* alpha-carbon monoxide, -1.2% uniaxial strain along [001]: HSE06+D3 (remark: doubtful: the cells may differ in a second way, such as a distortion that only some of them made, so their differences needn't come from the stated change) computed band gap 7.86 eV
* WMoS₃Se, 2D slab, +2% uniaxial strain in its plane, at right angles to a shortest lattice vector, other dimensions held: WC (remark: doubtful) electron affinity 4.38 eV
* YAgMo2O8 (space group P-3m1): PBEsol (remark: doubtful: two programs disagree under PBEsol) electron effective mass 2.39 m_e
* NbNi3Si2 (space group C2/m): r²SCAN formation energy -0.56 eV/atom
* NiIr₂Cu₃ (space group Pmmm): HSEsol volume 12.1 Å³/atom
* dizirconium silicide (Zr₂Si) (space group I4/mcm), +2.4% uniaxial strain along [110], other dimensions held: rVV10 density of states within about 0.2 eV of the Fermi level 0.517 states/eV per atom
* lithium orthoniobate (Li₃NbO₄) (space group I4̄2m): r²SCAN (remark: doubtful) electron effective mass 2.96 m_e
* Zr₄O₂SbS (space group P6̄m2), +0.75% shear strain between [0001] and [1-100]: WC computed band gap 0.00 eV
* MgCu4Sn (space group F-43m), -1.5% uniaxial strain along [001]: MACE-MPA-0 (machine-learned potential) energy relative to the unstrained cell 0.858 meV/atom, uniaxial stress, positive in tension -1.240 GPa
* CH₆BF₄N₃ (space group R3m), at 4 GPa: HISS computed band gap 8.17 eV [experimental value: CH6BF4N3 (R3m) at ambient pressure: optical gap 6.42 eV (UV transmission cut-off edge)]
* Mn₂PbAl (space group P4/mmm): HSE03 (remark: doubtful: the cells may differ in a second way, such as a distortion that only some of them made, so their differences needn't come from the stated change) magnetic moment 1.94 μB/atom
* Ti2CoAl2 (space group R3m): EV93 density of states within about 0.2 eV of the Fermi level 0.871 states/eV per atom, spin polarisation near the Fermi level -7.55 %, largest spin moment on one atom 0.666 μB
* LiAgHgSnS₃Te (space group Cm): HSE06 computed band gap 0.81 eV
* Cs2PbHgCl6 (space group P4/mmm), P4/mmm order with 33% unlike pairs: HSE06 volume 34.0 Å³/atom
* AgAu₂InSb₂ (space group P4̄m2): HSE06 computed band gap 0.00 eV
* WSe2 (space group P-6m2), +3% biaxial strain in the (0001) plane: r²SCAN+D3(BJ) electron effective mass 0.44 m_e
* Co₇Al (space group Fm3̄m), +2.25% biaxial strain in the (001) plane: PBEsol density 8.495 g/cm³, mean distance to the nearest neighbour 2.456 Å, shortest distance from Al to its first shell of neighbours 2.456 Å, longest distance from Al to its first shell of neighbours 2.521 Å, strain normal to the (001) plane -3.059 %
* FePtSe₄ (space group P2₁/c): r²SCAN (remark: doubtful; without LO-TO splitting) highest zone-center phonon 266 cm-1
* Hf₂ZrTiO₈ (space group P4̄2m), +1% biaxial strain in the (001) plane: r²SCANh computed band gap 4.77 eV
* Cd₅SnSe₄Te₂ (space group Pmm2): PBEsol volume 24.7 Å³/atom
* HfNbF₆ (space group I4/mmm): PBEsol volume 17.5 Å³/atom
* iridium trioxide (IrO₃) (space group R3̄c), +1% biaxial strain in the (11-20) plane: r²SCAN volume 10.9 Å³/atom
* Ba2CoAl (space group R3m): HSE06 volume 35.9 Å³/atom
* CsTlRuBr₆ (space group P4₂/mmc): PBEsol density of states within about 0.4 eV of the Fermi level 0.475 states/eV per atom, spin polarisation near the Fermi level -73.27 %, largest spin moment on one atom 1.338 μB, energy relative to the F-43m order -3.270 meV/atom